HSE06@PBE run on rutile ZnF2 (P42/mnm) finished: calculated band gap Eg = 6.06 eV; vs lab value: band gap 7.0 eV
r2SCAN-L run on rhombohedral Al4BiP3 (R3m, no. 160) finished: calculated band gap Eg = 0.00 eV
HSE run on orthorhombic AlGaNP (Pmc21, no. 26) finished: calculated band gap Eg = 1.10 eV
DFT-LDA run on tetragonal Cl2LiRb (P4/nmm, no. 129) finished: calculated band gap Eg = 4.82 eV
HISS run on RuNbCN (Amm2) finished: calculated band gap Eg = 0.00 eV
HSE run on monoclinic FO4RuSr (C2/m, no. 12) (remark: doubtful) finished: calculated band gap Eg = 1.44 eV
WC run on MgYScIn (F-43m) finished: calculated band gap Eg = 0.00 eV
r²SCAN run on orthorhombic PtSnTe4 (Imma, no. 74) finished: calculated band gap Eg = 0.00 eV
TPSSh run on wurtzite AsGa, +3% equibiaxial strain in (11-20) finished: calculated band gap Eg = 0.55 eV; vs lab value: unstrained AsGa (ZnS type, F-43m): band gap 1.35 eV (298 K)
HSE run on hexagonal close-packed Rh finished: calculated band gap Eg = 0.00 eV; vs lab value: Rh (Fm-3m): band gap 0 eV (a metal, no gap)
HSE run on tetragonal GeSi3Ti2 (P4/nmm, no. 129) finished: calculated band gap Eg = 0.00 eV
PBE0 run on W2SO5 (P4mm), +1.5% biaxial strain in the (110) plane finished: calculated band gap Eg = 2.36 eV
HSE run on NbGa3 (I4/mmm) finished: calculated band gap Eg = 0.00 eV
PBEsol+DMFT run on trigonal C2In2VZr3 (P3m1, no. 156) finished: calculated band gap Eg = 0.00 eV
PBEsol+SOC run on triclinic F2O2Pd (P-1, no. 2) finished: calculated band gap Eg = 0.96 eV
HSE run on Cd2SeS (P3m1), 3 + 3 superlattice finished: calculated band gap Eg = 1.64 eV
DD-PBE0 run on SrO (P63/mmc) finished: calculated band gap Eg = 5.22 eV; vs lab value: SrO (Fm-3m): band gap 5.7 eV
DFT-LDA run on In2SnBr2I2 (C2/m) finished: calculated band gap Eg = 1.03 eV
AM05 run on tetragonal CoNb2 (I4/mcm, no. 140) finished: calculated band gap Eg = 0.00 eV
r2SCAN+rVV10 run on orthorhombic I5Na2Rb3 (Immm, no. 71) finished: calculated band gap Eg = 4.01 eV
HSE run on cubic AlNi2 (Fd-3m, no. 227) finished: calculated band gap Eg = 0.00 eV
DFT-LDA run on Mg2CdZn3O6 (P3m1) finished: calculated band gap Eg = 1.43 eV
SOGGA run on hexagonal AgAlZr (P-6m2, no. 187), uniaxially strained by +1.5% along [0001], zero transverse strain finished: calculated band gap Eg = 0.00 eV
r2SCANh run on orthorhombic Na2Te4TiTl2 (C222, no. 21), fixed Cs2Na2TiTe4 cell finished: calculated band gap Eg = 2.06 eV
revM11 run on tetragonal AgGaHg2Se4 (I-42m, no. 121) finished: calculated band gap Eg = 4.57 eV
HSE03 run on La2PtTe (R-3m) finished: calculated band gap Eg = 0.00 eV
WC run on orthorhombic MoTi3 (Imma, no. 74) finished: calculated band gap Eg = 0.00 eV
HISS run on MnP-type NiSi (Pnma, no. 62), +2.25% uniaxial deformation along [010] finished: calculated band gap Eg = 0.00 eV; vs lab value: unstrained NiSi (Pnma): band gap 0 eV (a metal, no gap)
MS-PBEl run on Heusler ScCu2In (Fm-3m), -1% biaxial strain in the (001) plane finished: calculated band gap Eg = 0.00 eV
HSE run on monoclinic Al3Ga2InN6 (Cm, no. 8), -3% equibiaxial strain in (001) finished: calculated band gap Eg = 3.89 eV
HSEsol run on tetragonal PSnW2 (P4mm, no. 99) finished: calculated band gap Eg = 0.00 eV
HSEsol run on monoclinic Se8Sn3Ti (P2/m, no. 10), +3.6% uniaxial deformation along [100] finished: calculated band gap Eg = 0.00 eV